compound  symmetry  case  lab value  theory  remark  result
Zn<sub>4</sub>SSe<sub>2</sub>Te  I-4, No. 82  -  -  HSE06@PBE  -  computed smallest direct gap 2.067 eV
SbIn<sub>2</sub>As<sub>3</sub>  P-6m2, No. 187  -  -  PBE  -  density of states within about 0.2 eV of the Fermi level 0.471 states/eV per atom
high quartz (SiO<sub>2</sub>)  -  +1.5% uniaxial strain along [1-100], other dimensions held  -  r2SCAN  doubtful  hole mass (harmonic mean over directions) 2.471 m_e; energy relative to the unstrained cell 1.813 meV/atom
TaRuCoAl  P4mm, No. 99  +0.75% biaxial strain in the (001) plane  -  PBEsol  -  density of states within about 0.2 eV of the Fermi level 0.541 states/eV per atom; mean Fermi velocity 3.301 10⁵ m/s; energy relative to the unstrained cell 2.008 meV/atom; mean in-plane stress, positive in tension 3.085 GPa
Ga5AlN6  P3m1  -  -  PBE  -  static permittivity 10
WC-type MoP  -  -  volume = 14.35 Å³/atom (diffraction)  PBEsol  -  volume 14 Å³ per atom
MgCdZn<sub>2</sub>Se<sub>4</sub>  Pm, No. 6  -  -  PBE  -  mean electron mass 0.11 electron masses
W4GeSi7  Pm  +1.8% shear strain between [100] and [010]  -  PBE  -  mean distance to the nearest neighbour 2.607 Å; shortest distance from W to its first shell of neighbours 2.590 Å; longest distance from W to its first shell of neighbours 2.709 Å
Ca<sub>2</sub>Cr<sub>2</sub>O<sub>5</sub>  Pbam, No. 55  -2% biaxial strain in the (001) plane  -  HSE06  not the ground state  computed band gap 1.8 eV
Ta<sub>2</sub>Nb<sub>2</sub>V<sub>3</sub>N<sub>7</sub>  C2/m, No. 12  +2.4% biaxial strain in the (001) plane  -  r2SCAN  -  volume 10 Å³ per atom
defect chalcopyrite ZnAl<sub>2</sub>Se<sub>4</sub>  -  -3% uniaxial strain along [001]  -  r2SCAN  without LO-TO splitting  top optical phonon 376 cm⁻¹
Ga<sub>3</sub>PAs<sub>2</sub>  P3m1, No. 156  -  -  PBE+D4  -  volume 22 Å³ per atom
WMoO<sub>6</sub>  P4/mmm, No. 123  -  -  PET-OMat-S (machine-learned potential)  -  lowest optical phonon at the zone centre (negative if imaginary) -320.2 cm⁻¹
Hf<sub>3</sub>TiO<sub>8</sub>  P-4m2, No. 115  -  -  PBE  -  computed band gap 2.3 eV
Mg<sub>2</sub>ZnCl<sub>6</sub>  C2/m, No. 12  -1% biaxial strain in the (001) plane  -  HSE06@PBE  -  computed smallest direct gap 6.319 eV
27R-SiC  R3m, No. 160  -2.4% biaxial strain in the (0001) plane  unstrained SiC (alpha, wurtzite, P63mc): electron mass = 0.6 m_e (300 K)  GFN1-xTB (tight binding)  -  mean electron mass 0.55 electron masses